Simulation summary

DFT-PBEsol run on GaIn₂AsSb₂ (Imm2) finished: D_calc = 5.637 g/cm^3, mean nearest-neighbor separation = 2.612 Å, length of lattice vector a = 4.404 Å, lattice parameter b = 13.27 Å, unit-cell parameter c = 6.226 Å, average In-site bond length (4 nearest neighbors) = 2.761 Å
DFT-PBEsol run on tin hafnium nitride SnHfN₂ (Ima2) finished: D_calc = 8.139 g/cm^3, mean nearest-neighbor separation = 2.078 Å, length of lattice vector a = 5.977 Å, lattice parameter b = 8.013 Å, unit-cell parameter c = 5.541 Å, average Hf-site bond length (4 nearest neighbors) = 2.049 Å
DFT-PBE run on lithium iron arsenide LiFeAs (P4/nmm) finished: D_calc = 5.213 g/cm^3, mean nearest-neighbor separation = 2.465 Å, length of lattice vector a = 3.781 Å, unit-cell parameter c = 6.137 Å, average Li-site bond length (9 nearest neighbors) = 2.761 Å; vs experiment: a = 3.777, c = 6.355 Å (tetragonal 111-type, synchrotron x-ray powder diffraction)
DFT-PBEsol run on Sn₃SSe₂ (I4/mmm) finished: D_calc = 5.931 g/cm^3, mean nearest-neighbor separation = 2.906 Å, length of lattice vector a = 4.163 Å, unit-cell parameter c = 17.64 Å, average Sn-site bond length (6 nearest neighbors) = 2.943 Å
DFT-PBEsol run on aluminum indium nitride Al₅InN₆ (C2/m) finished: D_calc = 5.095 g/cm^3, mean nearest-neighbor separation = 2.007 Å, length of lattice vector a = 9.747 Å, lattice parameter b = 2.932 Å, unit-cell parameter c = 8.402 Å, β (conventional cell) = 115.0 °
rev-vdW-DF2 run on tin carbide SnC₁₁ (P-6m2) finished: D_calc = 3.082 g/cm^3, mean nearest-neighbor separation = 1.606 Å, length of lattice vector a = 2.782 Å, unit-cell parameter c = 20.16 Å, average Sn-site bond length (3 nearest neighbors) = 1.606 Å
DFT (LDA) run on cesium lead chloride CsPb₂Cl₅ (I4/mcm) finished: D_calc = 5.462 g/cm^3, mean nearest-neighbor separation = 2.877 Å, length of lattice vector a = 7.909 Å, unit-cell parameter c = 14.09 Å, average distance from the Cl site to its first coordination shell = 2.865 Å; vs experiment: a = 8.119, c = 14.749 Å (tetragonal layered, single crystal, 300 K, single-crystal X-ray diffraction)
DFT-PBEsol run on In₃As₂Sb (Cm), ordered, space group Cm, 44% unlike pairs finished: D_calc = 5.620 g/cm^3, mean nearest-neighbor separation = 2.666 Å, length of lattice vector a = 22.90 Å, lattice parameter b = 4.411 Å, unit-cell parameter c = 7.642 Å, β (conventional cell) = 109.4 °
DFT-PBE run on ordered Mg₀.₅Cd₀.₅Se (R3m) finished: D_calc = 4.315 g/cm^3, mean nearest-neighbor separation = 2.625 Å, length of lattice vector a = 4.315 Å, unit-cell parameter c = 42.20 Å, average Se-site bond length (4 nearest neighbors) = 2.641 Å
DFT-PBE run on beta-Li3PO4 (Pmn21) finished: D_calc = 2.421 g/cm^3, mean nearest-neighbor separation = 1.704 Å, length of lattice vector a = 6.148 Å, lattice parameter b = 5.275 Å, unit-cell parameter c = 4.898 Å, average P-site bond length (4 nearest neighbors) = 1.560 Å; vs experiment: density 2.48 g/cm³ (lithiophosphate, X-ray), a = 6.115, b = 5.234, c = 4.845 Å (on the paper's own axes)
DFT-PBE run on Cd2SbI (R-3m) finished: D_calc = 6.342 g/cm^3, mean nearest-neighbor separation = 3.060 Å, length of lattice vector a = 4.402 Å, unit-cell parameter c = 22.16 Å, average Sb-site bond length (6 nearest neighbors) = 2.967 Å
DFT-PBEsol run on Sc2BiAlO6 (Cm) finished: D_calc = 6.027 g/cm^3, mean nearest-neighbor separation = 2.019 Å, length of lattice vector a = 11.44 Å, lattice parameter b = 3.130 Å, unit-cell parameter c = 6.521 Å, β (conventional cell) = 95.05 °
DFT-PBE run on lanthanum titanium ruthenium oxide La₂TiRuO₆ (P4/mmm) finished: D_calc = 6.950 g/cm^3, mean nearest-neighbor separation = 2.115 Å, length of lattice vector a = 3.997 Å, unit-cell parameter c = 7.816 Å, average Ru-site bond length (6 nearest neighbors) = 2.001 Å
DFT-PBE run on Li-Ag compound LiAg₃ (I4/mmm) finished: D_calc = 8.024 g/cm^3, mean nearest-neighbor separation = 2.884 Å, length of lattice vector a = 4.078 Å, unit-cell parameter c = 8.227 Å, average Ag-site bond length (12 nearest neighbors) = 2.892 Å
DFT-r2SCAN run on InBBi₂ (R3m) finished: D_calc = 8.241 g/cm^3, mean nearest-neighbor separation = 2.551 Å, length of lattice vector a = 3.648 Å, unit-cell parameter c = 28.52 Å, average distance from the Bi site to its first coordination shell = 2.330 Å
DFT-PBEsol run on tantalum niobium sulfide TaNbS₅ (Amm2) finished: D_calc = 4.322 g/cm^3, mean nearest-neighbor separation = 2.371 Å, length of lattice vector a = 4.723 Å, lattice parameter b = 4.859 Å, unit-cell parameter c = 14.54 Å, average distance from the S site to its first coordination shell = 2.406 Å
DFT-PBEsol run on In-Tl-Bi compound In₅TlBi₆ (P-4m2) finished: D_calc = 9.642 g/cm^3, mean nearest-neighbor separation = 3.144 Å, length of lattice vector a = 4.942 Å, unit-cell parameter c = 14.33 Å, average Tl-site bond length (4 nearest neighbors) = 3.172 Å
DFT-PBE run on hexagonal close-packed Sn finished: D_calc = 7.108 g/cm^3, mean nearest-neighbor separation = 3.362 Å, length of lattice vector a = 3.434 Å, unit-cell parameter c = 5.432 Å, d_min(Sn–any atom) = 3.362 Å; vs experiment: Sn (phase not stated): density 7.3 g/cm³ (293 K, higher of two allotrope values)
DFT-PBE run on strontium lead titanium oxide Sr₃PbTi₂O₉ (P4/mmm) finished: D_calc = 5.876 g/cm^3, mean nearest-neighbor separation = 2.148 Å, length of lattice vector a = 4.064 Å, unit-cell parameter c = 12.14 Å, average Pb-site bond length (6 nearest neighbors) = 2.091 Å
rev-vdW-DF2 run on FeSe (P63mc) finished: D_calc = 6.925 g/cm^3, mean nearest-neighbor separation = 2.290 Å, length of lattice vector a = 3.142 Å, unit-cell parameter c = 7.564 Å, d_min(Fe–any atom) = 2.290 Å; vs experiment: FeSe (P4/nmm): density 6.78 g/cm³
DFT-PBEsol run on tin silicide SnSi₂ (Cm) finished: D_calc = 3.969 g/cm^3, mean nearest-neighbor separation = 2.426 Å, length of lattice vector a = 7.099 Å, lattice parameter b = 12.30 Å, unit-cell parameter c = 7.108 Å, β (conventional cell) = 109.4 °
DFT-PBEsol run on LiAg2H6 (P321) finished: D_calc = 4.762 g/cm^3, mean nearest-neighbor separation = 1.823 Å, length of lattice vector a = 4.628 Å, unit-cell parameter c = 4.300 Å, average distance from the H site to its first coordination shell = 1.806 Å
DFT-PBE run on indium gallium nitride InGa₂N₃ (Imm2) finished: D_calc = 6.259 g/cm^3, mean nearest-neighbor separation = 2.001 Å, length of lattice vector a = 3.321 Å, lattice parameter b = 10.01 Å, unit-cell parameter c = 4.730 Å, average Ga-site bond length (3 nearest neighbors) = 1.979 Å
DFT-PBE run on niobium zirconium titanium oxide NbZrTiO₆ (P3m1) finished: D_calc = 5.811 g/cm^3, mean nearest-neighbor separation = 2.108 Å, length of lattice vector a = 3.554 Å, unit-cell parameter c = 8.569 Å, average Nb-site bond length (8 nearest neighbors) = 2.134 Å
DFT-r2SCAN run on tantalum sulfide Ta₂S₅ (I4/mmm), pressure: 3 GPa finished: D_calc = 3.853 g/cm^3, mean nearest-neighbor separation = 2.290 Å, d_min(Ta–any atom) = 2.235 Å
DFT-PBE run on magnesium copper oxide Mg₃Cu₂O₅ (Immm) finished: D_calc = 4.804 g/cm^3, mean nearest-neighbor separation = 2.116 Å, length of lattice vector a = 3.028 Å, lattice parameter b = 4.261 Å, unit-cell parameter c = 15.00 Å, average Cu-site bond length (6 nearest neighbors) = 2.143 Å
DFT-PBE run on cerium cobalt aluminum arsenide Ce₂Co₂AlAs (P4mm) finished: D_calc = 7.121 g/cm^3, mean nearest-neighbor separation = 2.609 Å, length of lattice vector a = 4.159 Å, unit-cell parameter c = 6.740 Å, average distance from the Ce site to its first coordination shell = 3.051 Å
DFT-r2SCAN run on yttrium antimonide YSb (P6₃/mmc) finished: D_calc = 5.674 g/cm^3, mean nearest-neighbor separation = 3.137 Å, length of lattice vector a = 4.361 Å, unit-cell parameter c = 7.488 Å, d_min(Y–any atom) = 3.137 Å; vs experiment: YSb (cubic, Fm-3m): density 5.97 g/cm³
PBE+D3(BJ) run on ordered WS₀.₇₅Se₁.₂₅ (P3m1), ordered, space group P3m1, 10% unlike pairs finished: D_calc = 8.975 g/cm^3, mean nearest-neighbor separation = 2.483 Å, length of lattice vector a = 3.231 Å, unit-cell parameter c = 25.10 Å
DFT-r2SCAN run on PbMgSSe (P4/mmm) finished: D_calc = 5.827 g/cm^3, mean nearest-neighbor separation = 2.854 Å, length of lattice vector a = 4.135 Å, unit-cell parameter c = 5.708 Å, average Mg-site bond length (6 nearest neighbors) = 2.901 Å
DFT-PBEsol run on titanium carbide Ti₄C₃ (R-3m) finished: D_calc = 4.371 g/cm^3, mean nearest-neighbor separation = 2.063 Å, length of lattice vector a = 3.515 Å, unit-cell parameter c = 24.23 Å, average Ti-site bond length (4 nearest neighbors) = 2.113 Å
DFT-r2SCAN run on lead tin hafnium oxide Pb₂SnHf₃O₉ (P-3m1) finished: D_calc = 9.511 g/cm^3, length of lattice vector a = 5.841 Å, average Hf-site bond length (6 nearest neighbors) = 2.068 Å